DFT results

When SrIr2 in Fd-3m is calculated with PET-OMAD-S (machine-learned potential) (remark: without LO-TO splitting), the highest zone-center phonon frequency is 192 cm-1.

When rhombohedral Hg1 Se1 Te1 Zn1 in R3m, No. 160 is calculated with Stillinger-Weber (force field) (remark: without LO-TO splitting), the highest zone-center phonon frequency is 306 cm-1.

Experimentally, RbCl (Fm-3m) has a highest zone-centre phonon of 118 cm⁻¹ (film, far-infrared transmission). We ran PET-OMAD-S (machine-learned potential) on B2 rubidium chloride (remark: without LO-TO splitting) and found that its highest zone-center phonon frequency is 98 cm-1.

When rock-salt TaC in Fm-3m (at 8 GPa) is calculated with CHGNet 0.3.0 (machine-learned potential) (remark: without LO-TO splitting), the highest zone-center phonon frequency is 228 cm-1.

When anti-CdI2-type ditantalum carbide (-1.2% biaxial strain in the (0001) plane) is calculated with r²SCAN (remark: without LO-TO splitting), the highest zone-center phonon frequency is 672 cm-1.

Measurements on Li2O (Fm-3m) find a highest zone-centre phonon of 520 cm⁻¹ (antifluorite, powder, Raman spectroscopy). We ran PET-OMAD-S (machine-learned potential) on Li2O in Fm-3m (remark: without LO-TO splitting) and found that its highest zone-center phonon frequency is 536 cm-1.

We ran GGA-PBEsol on trigonal Ag2 Ga3 in P-3m1, No. 164 (remark: without LO-TO splitting) and found that its highest zone-center phonon frequency is 171 cm-1.

When IrCuAl in F-43m is calculated with LDA (remark: without LO-TO splitting), the highest zone-center phonon frequency is 287 cm-1.

We ran GGA-PBEsol on MgCdTe2 in R3m (remark: without LO-TO splitting) and found that its highest zone-center phonon frequency is 249 cm-1.

We ran r²SCAN on AlB2-type yttrium diboride in P6/mmm, No. 191 (+1.5% biaxial strain in the (10-10) plane, other dimensions held) (remark: without LO-TO splitting) and found that its highest zone-center phonon frequency is 605 cm-1.

When cubic Li2 Pd1 Sb1 in F-43m, No. 216 is calculated with PET-OMAD-S (machine-learned potential) (remark: without LO-TO splitting), the highest zone-center phonon frequency is 364 cm-1.

We ran r²SCAN on NiAs-type SnCu in P63/mmc (at 6 GPa) (remark: without LO-TO splitting) and found that its highest zone-center phonon frequency is 262 cm-1.

We ran PET-OMat-S (machine-learned potential) on layered α-lithium metaaluminate (-4.5% uniaxial strain along [0001]) (remark: without LO-TO splitting) and found that its highest zone-center phonon frequency is 717 cm-1.

Experiment gives PbO2 (P42/mnm) a highest zone-centre phonon of 653 cm⁻¹ (Raman). When beta-lead(IV) oxide in P42/mnm, No. 136 is calculated with GGA-PBEsol (remark: without LO-TO splitting), the highest zone-center phonon frequency is 613 cm-1.

We ran r²SCAN on alpha-tungsten monocarbide (at 5 GPa) (remark: without LO-TO splitting) and found that its highest zone-center phonon frequency is 631 cm-1.

Experiment gives SiC (3-layer polytype, F-43m) at ambient pressure a highest zone-centre phonon of 795 cm⁻¹ (Raman). When 2H-SiC in P63mc (at 6 GPa) is calculated with PET-MAD-S 1.6+D3(BJ) (machine-learned potential) (remark: without LO-TO splitting), the highest zone-center phonon frequency is 858 cm-1.

We ran GGA-PBEsol on hcp Cd in P63/mmc (at 4 GPa) (remark: doubtful: the cell's symmetry or starting geometry may have kept it from a lower structure; without LO-TO splitting) and found that its highest zone-center phonon frequency is 148 cm-1.

When cubic Ag3 Ta1 in Pm-3m, No. 221 is calculated with EAM (force field) (remark: without LO-TO splitting), the highest zone-center phonon frequency is 183 cm-1.

We ran SevenNet-l3i5 (machine-learned potential) on trigonal C1 Hf1 N1 Nb1 in P3m1, No. 156 (remark: without LO-TO splitting) and found that its highest zone-center phonon frequency is 798 cm-1.

We ran PET-OMAD-S (machine-learned potential) on Lu3PbC in Pm-3m (on the lattice of Sc3PbC) (remark: without LO-TO splitting) and found that its highest zone-center phonon frequency is 500 cm-1.

In the lab, ZnS (F-43m) at ambient pressure shows a highest zone-centre phonon of 277 cm⁻¹ (Raman scattering at room temperature). When zinc blende ZnS (at 2.5 GPa) is calculated with PET-OMAD-S (machine-learned potential) (remark: without LO-TO splitting), the highest zone-center phonon frequency is 294 cm-1.

When Sr2PdO3 in Immm is calculated with GGA-PBEsol (remark: without LO-TO splitting), the highest zone-center phonon frequency is 648 cm-1.

We ran GGA-PBEsol on tetragonal Cd1 O3 Zn2 in I-4m2, No. 119 (remark: without LO-TO splitting) and found that its highest zone-center phonon frequency is 512 cm-1.

We ran PET-OMat-S (machine-learned potential) on orthorhombic Al1 In1 N4 Sc2 in Cmmm, No. 65 (remark: without LO-TO splitting) and found that its highest zone-center phonon frequency is 643 cm-1.